Formula, Space group, System, Theory, Remark, Result, experiment
rhombohedral Ge₃N₈Si₃, R3̄m, "In substitutional on Ge (6-fold site), 1 in every 6 substituted", mBJ, -, theoretical largest spacing between adjacent energy levels near the Fermi level 3.185 eV; theoretical ε(lowest unoccupied) − ε(highest occupied) 0.000 eV, -
trigonal Al₃In₃P₂Sb₄, P3m1, "neutral antisite Al on the In sublattice (site 1 of 3), calculated in a cell of 36 atoms", PBEsol, -, theoretical ε(lowest unoccupied) − ε(highest occupied) 0.000 eV, -
CdZnF4, Cmmm, "(010) surface, 14.0 Å film", PBE0@PBE, -, "theoretical direct gap Eg,dir 5.989 eV", -
C15 Pt₂Sr, -, -, r2SCAN, -, a 7.828 Å; ρ 13.23 g cm⁻³; mean nearest-neighbour distance 2.927 Å; mean bond length at the Pt site for 6-fold coordination 2.768 Å, "a = 7.742 Å (Cu2Mg type (C15), X-ray diffraction), density = 13.65 g/cm³ (Cu2Mg type (C15))"
Ge7Si, Amm2, "neutral Si vacancy, 32-atom cell, Si-rich", PBE, doubtful, ΔEf 2.20 eV, -
monoclinic AlAs₃Ga₂In₃P₃, Cm, "Ge substitutional on Ga, 1 in every 8 substituted", MACE-MPA-0 (machine-learned potential), -, substitutional energy 1.09 eV, -
zinc-blende GaAs, F-43m, "(110) surface, 8.0 Å film", PBEsol, -, valence band maximum below the vacuum level 4.99 eV, ionisation energy = 5.56 eV ((110) face)
fcc copper, -, "substitutional Pb, 1 in every 27 substituted", PET-OMat-S (machine-learned potential), -, substitutional energy 1.43 eV, -
hexagonal GeSi, P6̄m2, "(0001) face, H-terminated 12.9 Å slab", r2SCAN, -, EA 3.55 eV, -
hexagonal WVS₄ (tungsten vanadium sulfide), P6̄m2, "P substitutional on S (next to 3 V), 6.25% P-doped", PBE+D3(BJ), -, average DOS within approximately ±0.4 eV of the Fermi level 0.322 states/eV per atom; spin polarization near the Fermi level -1.78 %; M_tot per cell 3.145 μB; largest atomic spin magnetic moment 0.748 μB, -
monoclinic Al₈As₇Sb, Pm, "neutral antisite Sb on the As sublattice (site 6 of 7), calculated in a cell of 32 atoms", HSE06+D3(BJ), -, theoretical largest spacing between adjacent energy levels near the Fermi level 1.905 eV; theoretical ε(lowest unoccupied) − ε(highest occupied) 1.905 eV, -
GeSi3, P3m1, "neutral Ge vacancy (site 4 of 4), 48-atom cell", r2SCAN, -, average displacement of first-nearest-neighbor atoms away from the defect site -0.314 Å; largest displacement of a host atom 0.395 Å, -
HfNi, -, "(001) film, about 8 Å thick, with Ti for the outermost Hf", LDA, -, work function Φ 4.39 eV, -
monoclinic Ge₅N₈Si, Pm, "neutral N vacancy (site 7 of 8), calculated in a cell of 28 atoms", LDA, doubtful, M_tot per cell 0.079 μB; largest atomic spin magnetic moment 0.011 μB, -
PtPdSi2, Pmc21, "Sn substituting for Si (next to 2 Pd, 4 Pt and 2 Si), under +2.4% of biaxial strain in the (010) plane (on the ordered crystal's own axes), 25% Sn", PBEsol, -, average DOS within approximately ±0.4 eV of the Fermi level 0.261 states/eV per atom, -
trigonal GeSi₃Sn₂, P3m1, -, PBE, -, formation energy 0.15 eV atom⁻¹, -